Simulation summary

HSE06+D3 run on orthorhombic BeSiN2 in Pna21 finished: energy of formation = -1.4 eV/atom
r2SCANh run on Y3CuSiS7 in P63 finished: energy of formation = -1.8 eV/atom
r2SCAN+rVV10 run on Zr5TaSi4 in P4/m finished: energy of formation = -0.9 eV/atom
r2SCAN+rVV10 run on Ho4Zr3O12 in P-1 finished: energy of formation = -3.9 eV/atom
r2SCAN+U run on Li4NiFe3(PO4)4 in Pm finished: energy of formation = -2.3 eV/atom
r2SCAN run on Co5Ru11 in P4/mmm finished: energy of formation = 0.3 eV/atom
r2SCAN run on antiperovskite Ni3InN finished: energy of formation = -0.1 eV/atom
r2SCAN+rVV10 run on Sr2Ag2Sn3 in Cmcm finished: energy of formation = -0.5 eV/atom
r2SCAN+rVV10 run on Ba8ZrTi7O24 in I4mm finished: energy of formation = -3.5 eV/atom
r2SCAN0 run on Ba11Sr4AgO16 in I4/mmm finished: energy of formation = -2.6 eV/atom
r2SCAN run on Ag2TiSe3 in C2/m finished: energy of formation = -0.7 eV/atom
r2SCAN run on TmTaGe in P4/nmm finished: energy of formation = -0.7 eV/atom
r2SCAN run on V5AlC2 in Cmcm, treated as non-magnetic finished: energy of formation = -0.5 eV/atom
r2SCAN run on Ti4Co4Ge7 in I4/mmm finished: energy of formation = -0.4 eV/atom
r2SCANh run on Y2FeCrO6 in P21/c finished: energy of formation = -3.1 eV/atom
r2SCAN run on strontium zirconate (SrZrO3) in P63/mmc finished: energy of formation = -3.5 eV/atom; vs experiment: SrZrO3 (Pnma): formation enthalpy -1767.3 kJ/mol, or -3.6634 eV/atom (298 K)
r2SCAN run on CuPt-ordered InGaP2 in R3m finished: energy of formation = -0.4 eV/atom
r2SCAN run on Pr17Dy6SbO36 in P1 finished: energy of formation = -3.6 eV/atom
r2SCAN+rVV10 run on Mg2Al2Se3S2 in P-3m1 finished: energy of formation = -1.3 eV/atom
r2SCAN run on Fe5RhAl6 in P2/m finished: energy of formation = -0.4 eV/atom
r2SCAN run on Ba12NiRu3O28 in P1 finished: energy of formation = -1.9 eV/atom
HSE06 run on TmAgS2 in I41md finished: energy of formation = -1.5 eV/atom
HSEsol run on Zn8Ge8Sb15P in C2 finished: energy of formation = 0.0 eV/atom
r2SCAN+rVV10 run on La4YTe7 in C2/m finished: energy of formation = -1.8 eV/atom
r2SCAN+rVV10 run on niobium trisulfide-HP in P21/m finished: energy of formation = -1.0 eV/atom
r2SCAN+U run on CaY8Ni3F32 in C2/m finished: energy of formation = -4.0 eV/atom
r2SCAN run on La18Mn8GaSb36 in C2 finished: energy of formation = -0.9 eV/atom
r2SCAN run on chromium germanium carbide MAX phase in P63/mmc finished: energy of formation = 0.0 eV/atom
r2SCAN+rVV10 run on AgHg2 in I4/mmm finished: energy of formation = 0.0 eV/atom
r2SCAN run on Ti4NbTe8 in C2/m finished: energy of formation = -0.8 eV/atom
r2SCAN run on MnCo in P4/nmm finished: energy of formation = -0.1 eV/atom
r2SCAN run on B2 ScZn in Pm-3m finished: energy of formation = -0.4 eV/atom; vs experiment: formation enthalpy -83 kJ/mol (298 K, high-temperature direct synthesis calorimetry)